Compound & Space group & System & Theory & Remark & Calculated band gap [eV] & measured \\
\hline
KLaO6Zr2 & #121 & - & HSE06@PBE & - & 5.64 & - \\
ordered Cd0.5Hg2.5Sb2 & #111 & - & DFT-HSE06 & - & 0.00 & - \\
AsGa3Sb2 & #44 & -2.4% uniaxial strain along [100] & B3LYP & doubtful: the step to a band edge, which was taken from another method's bands, may not hold here & 0.00 & - \\
CsCl-type CsH & Pm-3m & - & HSE06@PBE & - & 3.51 & CsH (Fm-3m): band gap = 4.4 eV (at zero pressure) \\
ordered Pt2Ge0.5Si0.5 & #187 & at 2.5 GPa & DFT-r2SCAN & - & 0.00 & - \\
δ-MoN & P63mc & -3% biaxial strain in the (0001) plane, other dimensions held & DFT-PBEsol & - & 0.00 & unstrained MoN (P63mc): band gap = 0 eV (a metal, no gap) \\
CuO2Sn & #99 & - & vdW-DF-C09 & doubtful: it relaxed to a cell whose proportions differ from the given one's by over 8% & 0.00 & - \\
WMoO4 & P-6m2 & - & HSE06@PBE & - & 1.22 & - \\
AsMoP & #36 & - & DFT-r2SCAN & - & 0.00 & - \\
AgAu7Ni5Sb3 & #38 & - & r²SCAN+rVV10 & - & 0.00 & - \\
monoclinic O2Zr & #14 & -0.5% biaxial strain in the (010) plane & DFT-PBE & - & 3.60 & unstrained O2Zr (P21/c): band gap = 5.5 eV \\
BiGe2Sb3Te8 & #21 & - & DFT-HSE06 & doubtful: the step to a band edge, which was taken from another method's bands, may not hold here & 0.00 & - \\
NbS2Se2Tl3 & #42 & - & DFT-PBE & - & 1.53 & - \\
CoW5 & #65 & at 7.5 GPa & DFT-PBEsol & - & 0.00 & - \\
GeHfO4 & P21/m & - & DFT-PBE & - & 4.00 & - \\
SSeZr & - & ultrathin sheet & DFT-HSE06 & - & 1.26 & - \\
Al3InP4 & P-43m & P-42m order & AM05 & - & 1.71 & - \\
cubic Cl2Sr & - & +2% biaxial strain in the (001) plane & GW (G0W0 from PBE) & - & 7.38 & unstrained Cl2Sr (Fm-3m): band gap = 7.5 eV (Cl K and L2) \\
ordered SnGe0.5Si1.5N4 & #6 & +2.4% uniaxial strain along [001] & HSE06@PBE & - & 3.21 & - \\
HfO9Pb3Ti2 & #65 & - & DFT-PBE & - & 2.12 & - \\
CdSSnTe & #38 & on the lattice of PbSnSTe & DFT (LDA) & - & 0.00 & - \\
2H-Se2W & - & +1.2% biaxial strain in the (0001) plane & HSE06@PBE & - & 1.25 & unstrained Se2W (2H, P63/mmc): band gap = 1.2 eV \\
Al2As3Ga & #119 & +3% biaxial strain in the (110) plane & PBEsol+D3 & - & 1.02 & - \\
RuS4Zr & #65 & at 2.5 GPa & DFT-PBEsol & - & 0.00 & - \\